First-principles data

## Ba2Ga3Sn (Pmm2)
PBEsol+D3(BJ) results
average DOS within approximately ±0.2 eV of the Fermi level: 0.544 states/eV per atom

## ordered In0.5Ga0.5N (P-4m2), -2% biaxial strain parallel to (100)
PET-OMat-S (machine-learned potential) results
cell volume per atom: 13.4 Å3/atom

## ordered Ba0.5Sr0.5PdAs (P-3m1)
DFT-HSE06 results
calculated band gap: 0.00 eV

## SnGeSe4 (C2/m), +1.5% biaxial strain in the (100) plane, other dimensions held
optB88-vdW results
remark: without LO-TO splitting
ω_max(Γ): 235 cm-1

## ZrNiAl-type LaPdSn, ε_[11-20] = +3%, uniaxial
DFT-r2SCAN results
mean lateral strain ε_lat: -0.854 %

## orthorhombic Sb2Se3 (Pnma)
HSE06+D3 results
maximum first-shell Se–neighbour separation r_max: 2.783 Å

## KP3 (I4/mcm), lattice fixed to that of RbP3
r2SCAN+D3(BJ)-ATM results
calculated E_g (direct): 1.548 eV

## β′-molybdenum trioxide, -1% biaxial strain parallel to (001)
DFT-PBEsol results
cell volume per atom: 13.4 Å3/atom
measured: unstrained MoO3 (P21/c): volume 13.34 Å³/atom (diffraction)

## Al2HfPd (P4/mmm), lattice fixed to that of HfPdGa2
N12 results
average DOS within approximately ±0.2 eV of the Fermi level: 0.410 states/eV per atom
mean Fermi speed: 6.178 10⁵ m/s

## NiS4W (P2/c)
HSEsol results
remark: doubtful: a missing or small moment may come from starting with too little spin, or none
calculated band gap: 0.00 eV

## Al2CuPt (Cmmm)
DFT-HSE06 results
remark: without LO-TO splitting
ω_max(Γ): 311 cm-1

## PdPt6Ti (P4/mmm), -2% biaxial strain parallel to (001)
DFT-HSE06 results
calculated band gap: 0.00 eV